Simulation summary

compound, symmetry, case, functional, remark, result, lab value
zinc phosphorus trisulfide, "C2/m, #12", -, DFT (PBEsol), -, lattice constant a 5.909 Å; lattice constant b 10.237 Å; lattice constant c 6.902 Å; cell angle β 106.36 degrees, "a = 5.958, b = 10.325, c = 6.765 Å (monoclinic layered, single crystal, single-crystal XRD, on the paper's own axes)"
α-strontium aluminate, -, at the r²SCAN equilibrium geometry, "G₀W₀@r2SCAN, plus r2SCAN's shift by spin-orbit coupling", -, calculated band gap 7.33 eV, band gap = 6.5 eV
α-calcium, -, -, BLYP, -, elastic constant C33 19.9 GPa; elastic constant C44 8.9 GPa; elastic constant C66 8.9 GPa, "C44 = 16.3 GPa (fcc, single crystal, 295 K)"
barium sulfate, "Pnma, #62", -, "r2SCAN, at 300 K with vibrations", -, volume 14.8 Å³ per atom, volume = 14.46 Å³/atom (diffraction)
orthorhombic gadolinium aluminate, -, -, PBE+D3, -, static permittivity 20.2, "static permittivity = 14.7 (orthorhombic perovskite, ceramic, 298 K, microwave (X-band), sintered up to 97% dense, post-resonator method)"
rock salt silver bromide, "Fm-3m, #225", -, r2SCAN+D4, -, isotropic shear modulus 10.6 GPa; isotropic Young's modulus 29.5 GPa; isotropic Poisson's ratio 0.398; elastic constant C11 72.4 GPa; elastic constant C12 35.9 GPa; elastic constant C13 35.9 GPa, "shear modulus = 8.7 GPa (treated as isotropic solid), Young's modulus = 25.3 GPa, Poisson's ratio = 0.397 (NaCl type, polycrystal, Voigt average from single-crystal elastic constants), C11 = 56.3 GPa (cubic, single crystal, 298 K), C12 = 32.8 GPa (rock salt, single crystal)"
monoclinic gallium(III) oxide, -, -, rev-vdW-DF2, -, energy of formation -1.96 eV per atom, formation enthalpy = -1080 kJ/mol (298 K)
Rb1 Sb1, "P212121, #19", lattice parameters and atomic positions from r2SCAN+rVV10, HISS, -, calculated least direct gap 1.27 eV, band gap = 0.88 eV
niobium pentabromide, "P-1, #2", -, r2SCAN-L, -, energy of formation -1.00 eV per atom, "NbBr5 (phase not stated): formation enthalpy = -556.4 kJ/mol, or -0.9611 eV/atom (298 K)"
full-Heusler LiPd2Ge, -, -, revPBE, -, energy of formation -0.58 eV per atom, -
cesium silver bismuth chloride double perovskite, -, lattice parameters and atomic positions from r2SCAN+rVV10, LC-ωPBE, -, calculated least direct gap 8.59 eV, -
Bi4 Ce3 Pd3, "I-43d, #220", -, DFT (PBEsol), -, net moment 0.00 μB per atom, -
lawsonite (CaAl2Si2O7(OH)2·H2O), "Cmcm, #63", -, RPBE, -, volume 9.5 Å³ per atom, "volume = 8.88 Å³/atom (295 K, diffraction)"
monoclinic lanthanum niobate, -, -, DFT (PBEsol), -, volume 13.6 Å³ per atom, volume = 13.95 Å³/atom (diffraction)
B2 ruthenium aluminide, -, -, vdW-DF-cx, -, elastic constant C33 336 GPa; elastic constant C44 132 GPa; elastic constant C66 132 GPa, -
spinel CdCr2S4, Fd-3m, -, PBE+U, -, lattice constant a 10.388 Å, a = 10.21 Å (spinel)
monoclinic copper germanium sulfide, -, -, vdW-DF3-opt2, -, energy of formation -0.37 eV per atom, "formation enthalpy = -213.7 kJ/mol (298 K, EMF with Cu4RbCl3I2 solid electrolyte)"
LTB, "I41cd, #110", -, r2SCANh, -, volume 8.9 Å³ per atom, volume = 8.85 Å³/atom (diffraction)
Al1 Ge1 Nd1, "I41md, #109", -, LAK, -, lattice constant a 4.313 Å; lattice constant c 14.765 Å, "a = 4.231, c = 14.636 Å (tetragonal LaPtSi type, 173 K, single crystal x-ray diffraction)"
smithsonite (zinc carbonate), "R-3c, #167", -, BLYP, -, volume 10.1 Å³ per atom, volume = 9.39 Å³/atom (diffraction)
olivine lithium nickel phosphate, -, -, r2SCAN meta-GGA, the highest of several in any direction; with HSE06's ε∞, LO phonon at Γ 1178 cm⁻¹, -
Cu2 O2 Pb1, "C2/c, #15", -, DFT-LDA, -, volume 13.9 Å³ per atom, volume = 15.08 Å³/atom (diffraction)
cubic boron arsenide, "F-43m, #216", -, HSE06+D3, -, isotropic shear modulus 146 GPa; isotropic Young's modulus 332 GPa; isotropic Poisson's ratio 0.140; elastic constant C11 308 GPa; elastic constant C12 76.9 GPa; elastic constant C13 76.9 GPa, "shear modulus = 128 GPa (zincblende, single crystal, averaged), Young's modulus = 388 GPa (cubic, single crystal), Poisson's ratio = 0.22 (cubic), C11 = 285 GPa (cubic, single crystal, 298 K), C12 = 76 GPa (single crystal, 295 K, picosecond interferometry)"
D022 VNi3, -, -, HSEsol, -, spin moment of V 0.59 μB; spin moment of Ni 0.30 μB, -